formula, symmetry, system, functional, remark, result, expt.
GaScN2, P3m1, on the lattice of GaAlN2, GW (G0W0@PBE), -, calculated energy gap 4.11 eV, -
InGa₃Al₂As₆, "P3m1, trigonal", -, GW (G0W0@PBE), -, calculated lowest direct band-gap energy E_dir 1.044 eV, -
cubic TaN, -, -, PBEsol, doubtful, D(E) averaged from about 0.2 eV below to about 0.2 eV above EF 0.383 states/eV per atom, -
HfTa₂Nb₄N₇, "Cm, monoclinic", -, PET-MAD-S 1.6 (machine-learned potential), -, formation energy from the elements -1.28 eV/atom, -
LaRu2P2, I4/mmm, +2.4% biaxial strain in the (110) plane, r2SCAN, -, unit-cell edge length a 4.057 Å; unit-cell edge length c 11.21 Å; mass per unit volume 7.257 g/cm3; average nearest-neighbor distance 2.517 Å; minimum first-shell distance around Ru 2.329 Å; maximum first-shell bond length around ruthenium 2.329 Å, "unstrained LaRu2P2 (ThCr2Si2-type tetragonal, I4/mmm): a = 4.025, c = 10.662 Å (powder X-ray diffraction)"
4H hexagonal Ag, -, -, r²SCAN+D3(BJ), -, atomic volume 16.9 Å³/atom, volume 18.04 Å³/atom (diffraction)
ScAlN2, C2/m, "+3% biaxial strain in the (001) plane, other dimensions held", HSE06, -, calculated lowest direct band-gap energy E_dir 2.729 eV, -
Cd₂HgF₆, "Immm, orthorhombic", "biaxially strained by +2% in the (100) plane, cell otherwise fixed", LDA, -, CBM effective mass 0.34 m_0, -
ordered AlP₀.₂₅As₀.₇₅, "Amm2, orthorhombic", -, PBE, -, lowest zone-centre optic mode frequency (negative when imaginary) 74.79 cm^-1; average high-frequency dielectric constant 9.199; mean long-wavelength refractive index 3.033, -
Ga₃P₂As, "C222₁, orthorhombic", -, MACE-MPA-0 (machine-learned potential), -, ΔE vs. I4̄m2 order -7.030 meV atom⁻¹, -
K₃CoF₆, "Fm3̄m, cubic", -, PET-OMat-S (machine-learned potential), -, atomic volume 16.7 Å³/atom, -
ZrSnSe₄, -, "isolated sheet, +3% in-plane biaxial strain", PET-OMat-S+D3(BJ) (machine-learned potential), -, strain-induced change in total energy 15.52 meV atom⁻¹; average in-plane stress (tensile positive) 1.847 N/m, -
MoSe₂, -, isolated sheet, PBEsol, -, unit-cell edge length a 3.269 Å; average nearest-neighbor distance 2.517 Å; geometric thickness (center to center of the outermost atoms) 3.331 Å, -
MnFe3Pd2Pt2, P4mm, -, PET-OMat-S (machine-learned potential), -, lowest zone-centre optic mode frequency (negative when imaginary) 56.33 cm^-1, -
chalcopyrite CuGaSe₂, "I4̄2d, tetragonal", +1.2% isotropic strain within the (001) plane, PBEsol, -, strain-induced change in total energy 1.541 meV atom⁻¹; mean in-plane stress σ∥ (positive = tensile) 0.965 GPa, -
InBNSb, "R3m, rhombohedral", -, PBEsol, -, D(E) averaged from about 0.2 eV below to about 0.2 eV above EF 0.128 states/eV per atom, -
MgHfN₂, "I4̄2d, tetragonal", -, PBEsol, without LO-TO splitting, highest optical phonon frequency at Γ 756 cm^-1, -
ordered YIn₀.₅Ga₀.₅S₃, "P6̄m2, hexagonal", -, PBEsol, -, calculated energy gap 0.30 eV, -
wurtzite CdS, P63mc, +0.75% biaxial strain in the (0001) plane, PBE, -, strain-induced change in total energy 0.820 meV atom⁻¹; mean in-plane stress σ∥ (positive = tensile) 0.656 GPa, -
ordered WSi₁.₅Ge₀.₅, "Amm2, orthorhombic", +0.8% isotropic strain within the (001) plane, PBEsol, -, D(E) averaged from about 0.2 eV below to about 0.2 eV above EF 0.112 states/eV per atom; strain-induced change in total energy 2.683 meV atom⁻¹; mean in-plane stress σ∥ (positive = tensile) 3.916 GPa, -
ordered CdSe₀.₇₅Te₀.₂₅, "P3m1, trigonal", -1.2% isotropic strain within the (0001) plane, PET-OMAD-S (machine-learned potential), -, strain-induced change in total energy 2.118 meV atom⁻¹; mean in-plane stress σ∥ (positive = tensile) -0.976 GPa, -
Pb2ZrTiO6, Pmm2, +1.5% biaxial strain in the (010) plane, PBEsol, -, unit-cell edge length a 4.072 Å; length of lattice vector b 7.860 Å; unit-cell edge length c 4.328 Å; mass per unit volume 7.786 g/cm3; average nearest-neighbor distance 2.035 Å; minimum first-shell distance around Zr 1.967 Å, -
MnCo₄Ni₃, "P4̄m2, tetragonal", -, MEAM (force field), -, polycrystalline shear modulus in the Voigt-Reuss-Hill approximation 79.89 GPa; E_Hill 210.3 GPa; stiffness matrix element C11 267.8 GPa; stiffness matrix element C12 154.5 GPa; stiffness matrix element C13 152.5 GPa; stiffness matrix element C33 262.7 GPa, -
SnSi₂Ge₃, "I4̄m2, tetragonal", -1.5% isotropic strain within the (001) plane, PBE, -, unit-cell edge length a 4.032 Å; unit-cell edge length c 17.61 Å; mass per unit volume 4.556 g/cm3; average nearest-neighbor distance 2.464 Å; minimum first-shell distance around Sn 2.613 Å; maximum first-shell bond length around tin 2.613 Å, -